Computed values

Q: What does DFT-r2SCAN give for the (010) surface of CuPt2S4 (space group P2/m) (remark: may be polar)?
A: The surface energy per unit area is 0.83 J m⁻².

Q: What does DFT-HSE06 give for BiTl2SbTe4 (space group P2/m)?
A: The calculated Eg (direct) is 0.46 eV and the calculated Eg^SOC is 0.08 eV.

Task: estimate the DFT-r2SCAN result for MgTa2O6 (space group Pbcn).
Answer: cell volume per atom 11.3 Å³/atom
Experimentally, MgTa2O6 (P42/mnm) has a volume of 11.38 Å³/atom (diffraction).

Task: estimate the DFT-HSE06 result for AlZn2PN4 (space group I-4).
Answer: net magnetization 0.00 μ_B/atom

Q: What does DFT-r2SCAN give for La2SnAs (space group Cmcm)?
A: The shear modulus μ is 34 GPa and the modulus of elasticity is 86 GPa.

Q: What does RPBE give for the AlCo6Fe5 (123) surface (space group Immm)?
A: The electron work function is 4.65 eV.

Q: What does DFT-PBEsol give for CoMoP2 (space group P63/mmc)?
A: The enthalpy of formation is -0.74 eV/atom.

Q: What does r²SCAN+U give for rutile germania?
A: The shear modulus μ is 149 GPa and the modulus of elasticity is 373 GPa.
When it is measured, the shear modulus is 150.8 GPa (rutile structure, 298 K, isotropic average) and the Young's modulus is 378 GPa (tetragonal).

Q: What does r²SCAN+rVV10 give for Ga2FeF9 (space group P-3m1)?
A: The crystallographic density Dx is 3.74 g/cm^3, the energy relative to the most stable decomposition products is 45 meV/atom and the cohesive energy per atom is 4.38 eV/atom.

Q: What does DFT-r2SCAN give for AlPdPr (space group P-62m)?
A: The enthalpy of formation is -0.82 eV/atom.

Q: What does DFT-r2SCAN give for Nb2LaO6 (space group C2/m)?
A: The elongation of the equilibrium crystal habit is 1.33, the flatness of the equilibrium crystal shape is 1.245, the fraction of the Wulff shape covered by the predominant {hkl} family is 31 %, the ⟨γ⟩_Wulff is 0.75 J m⁻² and the formation energy of a 5 nm nanoparticle is -3.053 eV/atom.

Q: What does DFT-r2SCAN give for the Be7Mg8PbTe16 (101) surface (space group I-4) (remark: may be polar)?
A: The surface energy per unit area is 0.47 J m⁻².